First-principles data

GeSi2N4 (space group Pm), +0.8% uniaxial strain parallel to [001]
functional: DFT (PBEsol)
V/N: 11.1 Å³ per atom

selenium (space group Pm-3m), under 1 GPa pressure
functional: LAK
remark: doubtful: it includes the strain energy of another functional's geometry
enthalpy relative to the C2/m phase: 60.89 meV/atom

Ti2W2Cu (space group Cm), +2% uniaxial strain parallel to [010]
functional: MACE-MPA-0 (machine-learned potential)
strain energy Es: 2.309 meV/atom
uniaxial stress (+ tensile, − compressive): 2.396 GPa

In2Ga2P3As (space group R3m)
functional: HSE06 hybrid DFT
calculated lowest direct band-gap energy E_dir: 1.064 eV

YSc6AlN8 (space group C2/m)
functional: DFT (PBE)
ΔEf: -1.73 eV per atom

cadmium oxide (space group F-43m)
functional: DFT-LDA
crystal density: 6.764 g/cm^3
⟨dNN⟩: 2.171 angstrom
lattice constant a: 5.015 angstrom
mean bond length between the Cd site and its 4 nearest neighbours: 2.171 angstrom
expt.: CdO (rock-salt, Fm-3m): density 8.15 g/cm³

cubic Laves phase LuAl2
functional: DFT-LDA
ΔEf: -0.51 eV per atom

NaMgGa2Ge2 (space group P3m1)
functional: PET-OMat-S (machine-learned potential)
polycrystalline shear modulus in the Voigt-Reuss-Hill approximation: 9.35 GPa
Young's modulus (Voigt–Reuss–Hill average): 26.25 GPa
c11: 66.15 GPa
c12: 64.08 GPa
c13: 26.39 GPa
c33: 57.26 GPa

Pd5In3 (space group Pbam), (010) biaxial strain, ε = +1%
functional: DFT (PBE)
maximum distance from Pd to its first-shell neighbors: 3.379 angstrom
strain perpendicular to the (010) plane: -0.964 %

ZnSnO2 (space group P4mm)
functional: DFT-LDA
calculated lowest direct band-gap energy E_dir: 1.302 eV

RhBi2 (space group P2_1/c)
functional: DFT (PBEsol)
V/N: 24.3 Å³ per atom
expt.: volume 24.14 Å³/atom (diffraction)

WC-type niobium nitride
functional: RPBE
D(E) averaged from about 0.2 eV below to about 0.2 eV above EF: 0.114 states/eV per atom

K2CuSb (space group Cmcm), (001) biaxial strain, ε = -2%
functional: r2SCAN meta-GGA
V/N: 31.8 Å³ per atom

Li3Fe3NiO8 (space group R-3m)
functional: DFT (PBEsol)
remark: doubtful
V/N: 8.5 Å³ per atom

In3GaTe2Se2 (space group P3m1), -4.5% uniaxial strain parallel to [1-100]
functional: DFT-LDA
calculated lowest direct band-gap energy E_dir: 0.183 eV

AlNbP2Cl2 (space group P2/m)
functional: PBE+D3(BJ)
crystal density: 3.682 g/cm^3
⟨dNN⟩: 2.470 angstrom
lattice constant a: 5.967 angstrom
cell length b: 2.976 angstrom
c lattice constant: 6.471 angstrom
interaxial angle β in the conventional cell: 97.19 °

Y2ScAlN4 (space group P2/m), under 2 GPa pressure
functional: SevenNet-l3i5 (machine-learned potential)
V/N: 12.3 Å³ per atom

ScIn2YN4 (space group P3m1), (11-20) biaxial strain, ε = -3%
functional: r2SCAN meta-GGA
V/N: 15.4 Å³ per atom

CsNaPb2Br6 (space group P4/mmm), under 3 GPa pressure
functional: PET-MAD-S 1.6 (machine-learned potential)
V/N: 36.6 Å³ per atom

Hg3Sb (space group Pmmm)
functional: DFT-LDA
D(E) averaged from about 0.2 eV below to about 0.2 eV above EF: 0.388 states/eV per atom
average vF: 10.78 10⁵ m/s

Ga4Al4N5P3 (space group Pm), ε = -2.25% along [001], all other strain components zero
functional: MACE-MPA-0 (machine-learned potential)
strain energy Es: 5.250 meV/atom
uniaxial stress (+ tensile, − compressive): -5.352 GPa

TaMoS2Se2, two-dimensional (2D) nanosheet
functional: DFT (PBEsol)
D(E) averaged from about 0.2 eV below to about 0.2 eV above EF: 0.605 states/eV per atom

HgZnSeTe (space group R3m)
functional: DFT (PBE)
V/N: 30.0 Å³ per atom

wurtzite GaN (space group P63mc)
functional: DFT (PBE)
lattice constant a: 3.219 angstrom
c lattice constant: 5.245 angstrom
crystal density: 5.909 g/cm^3
⟨dNN⟩: 1.968 angstrom
shortest Ga nearest-neighbor distance: 1.968 angstrom
expt.: a = 3.189, c = 5.186 Å (300 K), density 6.085 g/cm³ (wurtzite)